{"formula": "Mn1 Pt6 W1", "sg": "P4/mmm", "xc": "r2SCAN meta-GGA", "largest atomic moment [μB]": 4.24, "magnetisation [T]": 0.00, "size of the spin polarisation at Fermi level [%]": 0.00, "lead of parallel spins over the best other order [meV per magnetic atom]": -15}
{"formula": "F48 In8 Mo1 P7", "sg": "P-1", "xc": "r2SCAN meta-GGA", "remark": "the magnetic order is undecided", "largest atomic moment [μB]": 0.51, "magnetisation [T]": 0.01, "lead of parallel spins over the best other order [meV per magnetic atom]": 0.0}
{"formula": "hcp gadolinium", "sg": "P6_3/mmc", "xc": "r2SCAN+rVV10", "largest atomic moment [μB]": 7.58, "magnetisation [T]": 2.78, "size of the spin polarisation at Fermi level [%]": 20, "lead of parallel spins over the best other order [meV per magnetic atom]": 7, "observed": "ordered moment = 6.44 μB (single crystal, for Gd, local 4f moment by spin density integration, below saturation at unstated measurement temperature, excludes conduction electron polarization, polarized neutron diffraction), saturation magnetisation = 2.66 T (hcp, 0 K)"}
{"formula": "In1 Sm5 Zn4", "sg": "P4/mmm", "xc": "r2SCAN meta-GGA", "remark": "4f moments left out; the magnetic order is undecided", "largest atomic moment [μB]": 0.10, "magnetisation [T]": 0.01, "size of the spin polarisation at Fermi level [%]": 0.00, "lead of parallel spins over the best other order [meV per magnetic atom]": 2}
{"formula": "Co2FeO4 (iron cobaltite)", "sg": "Imma", "xc": "r2SCAN+U", "largest atomic moment [μB]": 3.98, "magnetisation [T]": 0.33, "lead of parallel spins over the best other order [meV per magnetic atom]": -79, "observed": "Co2FeO4 (spinel, Fd-3m): saturation moment per atom = 0.14 μB (0 K)"}
{"formula": "lanthanum iron garnet (La3Fe5O12)", "xc": "r2SCAN+U", "largest atomic moment [μB]": 3.99, "magnetisation [T]": 0.22, "lead of parallel spins over the best other order [meV per magnetic atom]": -195}
{"formula": "Ni(NO3)2·2H2O", "sg": "P2_1/c", "xc": "r2SCAN+U+rVV10", "remark": "the magnetic order is undecided", "largest atomic moment [μB]": 1.72, "magnetisation [T]": 0.17, "lead of parallel spins over the best other order [meV per magnetic atom]": 0.0}
{"formula": "F48 In1 Na8 Ni8 Tl7", "sg": "P312", "xc": "HSE06 hybrid DFT", "remark": "the magnetic order is undecided", "largest atomic moment [μB]": 1.76, "magnetisation [T]": 0.00}
{"formula": "Ca1 La4 N4", "sg": "I4/m", "xc": "r2SCAN meta-GGA", "remark": "the magnetic order is undecided", "largest atomic moment [μB]": 0.05, "magnetisation [T]": 0.06, "size of the spin polarisation at Fermi level [%]": 4}
{"formula": "Zn15NiO16", "sg": "Cm", "xc": "r2SCANh", "remark": "the magnetic order is undecided", "largest atomic moment [μB]": 1.66, "magnetisation [T]": 0.06, "lead of parallel spins over the best other order [meV per magnetic atom]": 0.0}
{"formula": "Mn4 Si2 Y1", "sg": "Cmmm", "xc": "r2SCAN meta-GGA", "largest atomic moment [μB]": 3.45, "magnetisation [T]": 0.00, "size of the spin polarisation at Fermi level [%]": 0.00}
{"formula": "LiCo2Ga", "sg": "I4/mmm", "xc": "r2SCAN meta-GGA", "remark": "the magnetic order is undecided", "largest atomic moment [μB]": 1.44, "magnetisation [T]": 0.66, "size of the spin polarisation at Fermi level [%]": 8}
{"formula": "Mn1 O16 Sr1 Zr7", "sg": "P1", "xc": "r2SCAN0", "remark": "the magnetic order is undecided", "largest atomic moment [μB]": 4.36, "magnetisation [T]": 0.19, "lead of parallel spins over the best other order [meV per magnetic atom]": 0.0}
{"formula": "C1 Co2 Ga1 Gd2", "sg": "Immm", "xc": "r2SCAN meta-GGA", "remark": "the magnetic order is undecided", "largest atomic moment [μB]": 7.01, "magnetisation [T]": 0.00, "size of the spin polarisation at Fermi level [%]": 0.00, "lead of parallel spins over the best other order [meV per magnetic atom]": -1}
{"formula": "Fe1 Rh1 Tc2", "sg": "I-4m2", "xc": "r2SCAN meta-GGA", "largest atomic moment [μB]": 2.87, "magnetisation [T]": 0.00, "size of the spin polarisation at Fermi level [%]": 0.00}
{"formula": "Ce1 Cu1 Sn1", "sg": "P6_3/mmc", "xc": "r2SCAN meta-GGA", "remark": "the magnetic order is undecided", "largest atomic moment [μB]": 1.02, "magnetisation [T]": 0.17, "size of the spin polarisation at Fermi level [%]": 43, "observed": "saturation moment per atom = 0.3333 μB (in a saturating field, 5 K, VSM magnetisation at 80 kOe)"}
{"formula": "Mn2 P2 Sr1", "sg": "I4/mmm", "xc": "r2SCANh", "largest atomic moment [μB]": 3.94, "magnetisation [T]": 0.00}
{"formula": "Cu1 Mn1 O4 V1", "sg": "Cmcm", "xc": "r2SCAN meta-GGA", "largest atomic moment [μB]": 4.09, "magnetisation [T]": 0.00, "lead of parallel spins over the best other order [meV per magnetic atom]": -16}
{"formula": "FeCuGa", "sg": "P4/nmm", "xc": "r2SCAN meta-GGA", "largest atomic moment [μB]": 2.55, "magnetisation [T]": 0.75, "size of the spin polarisation at Fermi level [%]": 16, "lead of parallel spins over the best other order [meV per magnetic atom]": 9}
{"formula": "Li2CuO2 (lithium cuprate)", "sg": "Immm", "xc": "r2SCAN meta-GGA", "largest atomic moment [μB]": 0.64, "magnetisation [T]": 0.00, "lead of parallel spins over the best other order [meV per magnetic atom]": -4, "observed": "ordered moment = 0.92 μB (for Cu, very low temperature), saturation moment per atom = 0.198 μB (single crystal, in a saturating field, 1.45 K, pulsed-field magnetization to 60 T)"}
{"formula": "F48 Mn1 Sn8 Sr7", "sg": "Fm-3m", "xc": "r2SCAN0", "remark": "the magnetic order is undecided", "largest atomic moment [μB]": 4.40, "magnetisation [T]": 0.05}
{"formula": "Co1 Hg8 Se12 Zn3", "sg": "P1", "xc": "r2SCAN+rVV10", "largest atomic moment [μB]": 2.33, "magnetisation [T]": 0.00, "lead of parallel spins over the best other order [meV per magnetic atom]": -11}
{"formula": "O8 Sc2 V3", "sg": "C2/m", "xc": "HSE06 hybrid DFT", "largest atomic moment [μB]": 1.51, "magnetisation [T]": 0.00, "lead of parallel spins over the best other order [meV per magnetic atom]": -17}
{"formula": "N6 U1 Y5", "sg": "C2/m", "xc": "r2SCAN meta-GGA", "remark": "the magnetic order is undecided", "largest atomic moment [μB]": 0.91, "magnetisation [T]": 0.07, "size of the spin polarisation at Fermi level [%]": 12, "lead of parallel spins over the best other order [meV per magnetic atom]": 1}